Calculated properties

| Compound | Space group | System | expt. | Functional | Bulk modulus [GPa] |
|---|---|---|---|---|---|
| A15 V3Ge | No. 223 | based on the r2SCAN crystal structure | bulk modulus 168 GPa | RPA | 181 |
| bcc Fe | - | - | bulk modulus 170 GPa (α) | r²SCAN | 177 |
| YAG (Y3Al5O12) | - | - | bulk modulus 178.2 GPa (ceramic) | revPBE | 160 |
| bixbyite In2O3 | Ia-3 | - | bulk modulus 184 GPa (powder, synchrotron XRD in diamond anvil cell at room temperature) | PET-OMAD, Reuss's bound at 300 K, on a structure that the potential relaxed and DFT didn't | 148 |